DFT results

With mBJ, we obtain for Zn₂GaAl₃O₈ (space group Cm, no. 8) an electron effective mass of 0.41 m_e.

With HSE06@PBE, we obtain for SnGeSe₂ (space group Pmn2₁, no. 31) (ε_biax = +1.2% in the (010) plane) a calculated smallest direct gap of 1.331 eV.

With DFT-PBE, we obtain for Sc₃BSn (space group Pm3̄m, no. 221) a formation energy of -0.62 eV/atom.

Calculations on Fe₂NiCu (space group Cm, no. 8) with DFT-PBEsol yield a volume of 11.1 Å³/atom.

With PET-OMat-S (machine-learned potential), we obtain for Au₃AgIn (space group P3m1, no. 156) (+2% biaxial strain parallel to (0001), zero out-of-plane strain) an energy relative to the unstrained cell of 9.556 meV/atom and a mean in-plane stress, positive in tension of 3.461 GPa.

Experiment gives unstrained ZrO2 (monoclinic, P21/c) a smallest direct gap of 5.3 eV (electron energy loss spectroscopy). With DFT-r2SCAN, we obtain for monoclinic zirconia (uniaxial strain ∥ [010]: -1%) a calculated smallest direct gap of 4.193 eV.

Calculations on W₂SSe₃ (space group C2/m, no. 12) with HSE06@PBE yield a calculated smallest direct gap of 1.799 eV.

Calculations on Sc4In3N7 (space group C2/m) with DFT-r2SCAN (remark: doubtful) yield a hole mass (harmonic mean over directions) of 0.696 m_e.

Calculations on TaWMo2S8 (space group Pmm2) with PBE+D3(BJ) yield a volume of 17.6 Å³/atom.

With DFT-PBE, we obtain for thallium calcium chloride (TlCaCl₃) (space group Pm3̄m, no. 221) (in the unit cell of CsCaCl₃) a bulk modulus of 21 GPa.

Calculations on AlBP₂ (space group Pmma, no. 51) with rev-vdW-DF2 yield a formation energy of 0.12 eV/atom.

Calculations on Pb2Si4C3Ge3 (space group P3m1) (at 0.5 GPa) with optB88-vdW yield a density of states within about 0.4 eV of the Fermi level of 0.194 states/eV per atom.

Calculations on nitratine (NaNO3) (space group R-3c) (-3% biaxial strain in the (0001) plane) with PBE+D3 yield an energy relative to the unstrained cell of 4.563 meV/atom and a mean in-plane stress, positive in tension of -1.949 GPa.

Calculations on Cs₆OCl₄ (space group R3̄c, no. 167) with DFT-r2SCAN (remark: doubtful) yield a hole mass (harmonic mean over directions) of 5.925 m_e.

Calculations on Li₂ScTaS₄ (space group P2/m, no. 10) (uniaxial strain ∥ [010]: -3%) with DFT-PBE yield a volume of 16.6 Å³/atom.

In experiments on VN (Fm-3m), the volume is 8.82 Å³/atom (293 K, diffraction). Calculations on vanadium nitride (VN) (space group P6₃/mmc, no. 194) with DFT (LDA) yield a volume of 8.2 Å³/atom.

Calculations on AlGaN2 (space group P3m1) (-1% biaxial strain in the (11-20) plane) with r2SCAN+rVV10 yield a calculated band gap of 3.47 eV.

Calculations on cubic perovskite lead metastannate with optB88-vdW yield a bulk modulus of 134 GPa.

Experimentally, Sn (α (gray tin)) has a band gap of 0.0 eV. Calculations on tin (Sn) (space group Pm3̄m, no. 221) with WC yield a calculated band gap of 0.00 eV.

Calculations on AgCo₂ (space group P3̄m1, no. 164) with PET-OMat-S (machine-learned potential) yield a volume of 13.3 Å³/atom.

With DFT-PBEsol, we obtain for Rh₅Ga₂As (space group Pbam, no. 55) (ε_biax = +1.5% in the (100) plane) a longest distance from Ga to its first shell of neighbours of 2.895 Å and a strain normal to the (100) plane of -1.746 %.

With DFT (LDA), we obtain for Zr₂As₃PS₁₂ (space group Pm, no. 6) (+1.5% [001]/[010] shear strain) an electron effective mass of 0.75 m_e.

Calculations on GaAlSb₂ (space group Cm, no. 8) with MACE-MPA-0+D3(BJ) (machine-learned potential) yield a volume of 28.8 Å³/atom.

With DFT-PBE, we obtain for Sr₂H₃I (space group P3̄m1, no. 164) (uniaxial strain ∥ [11̄00]: -2%) a static dielectric constant of 12.3.